First-principles data

formula; space group; system; experimental value; method; remark; result
monoclinic Mg2Zn2SnWO8; C2/m, #12; -; -; HSE06; -; ΔHf -1.94 eV per atom
cubic Y6InBiCO; F-43m, #216; -; -; PBEsol; -; "DOS near EF (about ±0.4 eV) 0.623 states/eV per atom; polycrystalline shear modulus in the Voigt-Reuss-Hill approximation 52.32 GPa; VRH Young's modulus 130.2 GPa; highest Γ-point phonon frequency of the simulation cell 468.2 1/cm; alloy formation enthalpy from the Fm-3m parent compounds Y6InBiO2 and Y6InBiC2 -22.42 meV/atom; Hill-averaged Poisson ratio 0.244"
SnO2; C2/m; -; SnO2 (P42/mnm): volume = 11.91 Å³/atom (diffraction); PBEsol; -; atomic volume 14.1 Å³/atom
monoclinic Ba3MoO6; C2/m, #12; +2% biaxial strain in the (010) plane; -; r2SCAN; doubtful: two programs disagree under PBEsol; static relative permittivity 40.9
tetragonal LuSbTe; I4/mmm, #139; -; -; MACE-MPA-0 (machine-learned potential); -; atomic volume 27.6 Å³/atom
hexagonal Ta2RuN; P-6m2, #187; -; -; MS-PBEl; -; ΔHf -0.39 eV per atom
3C-SiC; F-43m; +0.5% biaxial strain in the (111) plane; unstrained SiC (cubic, F-43m): smallest direct gap = 6.0 eV (300 K); HSE06; -; calculated minimum direct energy gap 5.730 eV
rhombohedral ordered AlP0.6As0.4; R3m, #160; +2.4% biaxial strain in the (0001) plane; -; PET-OMat-S (machine-learned potential); -; "Tr(κL)/3 at 300 K 38.97 W/(m K); phonon thermal conductivity κph in the plane normal to c at 300 K 46.76 W/(m K); orientation-averaged phonon thermal conductivity at 300 K for isotopically pure material 38.97 W/(m K)"
rhombohedral K2NaYI6; R3, #146; -; -; HSE06; -; calculated minimum direct energy gap 4.518 eV
MgPbSn2Te4; P2/m; -; -; r2SCAN; -; atomic volume 31.7 Å³/atom
NbWO4; Pm; -; -; r2SCAN; -; DOS near EF (about ±0.4 eV) 0.399 states/eV per atom
orthorhombic LiGaSeS; I2_12_12_1, #24; -; -; SevenNet-0 (machine-learned potential); -; "transverse acoustic velocity vT in polycrystalline form 2.211 km/s; Debye temperature derived from elastic moduli 260.9 K"
trigonal AlSnTe3; P-31m, #162; -; -; rVV10; -; bulk modulus 27 GPa
MgRuSi2O6; C2/m; -; -; PBEsol+DMFT; -; "largest long-lived d-shell local moment in the paramagnetic state 0.021 μB; instantaneous d-shell moment (maximum over sites) 0.838 μB"
rhombohedral Y3N2; R-3m, #166; -; -; HSE06; -; calculated band-gap energy 0.00 eV
orthorhombic Zr2TiHfO8; Imm2, #44; -; -; r2SCAN; -; ΔHf -3.66 eV per atom
monoclinic NaC2N2Br; C2/m, #12; -; -; PBEsol; doubtful; β angle of the conventional unit cell 92.02 °
rhombohedral In4GaAs3Sb2; R3m, #160; +0.5% biaxial strain in the (11-20) plane; -; optB88-vdW; -; "E_strain 0.387 meV/atom; half-trace of the in-plane stress tensor (compression negative) 0.395 GPa"
tetragonal InScB2Sb4; I-42m, #121; -; -; revTPSS; -; DOS near EF (about ±0.2 eV) 0.274 states/eV per atom
Al2N; R-3m; -; -; MVS; -; DOS near EF (about ±0.2 eV) 0.146 states/eV per atom
tetragonal NaMgBN2; I-4m2, #119; -1.5% uniaxial strain along [001]; -; r2SCAN; -; atomic volume 14.7 Å³/atom
tetragonal Ga3BP4; P-4m2, #115; -; -; GFN1-xTB (tight binding); without LO-TO splitting; highest-frequency Γ mode without LO–TO splitting 575 1/cm
trigonal LiLaYC3O9F; P3m1, #156; -; -; vdW-DF2; -; effective mass of electrons 3.25 mₑ
rhombohedral GaAlB2N4; R3m, #160; +1% biaxial strain in the (0001) plane; -; PBEsol; -; "E_strain 2.706 meV/atom; half-trace of the in-plane stress tensor (compression negative) 5.349 GPa"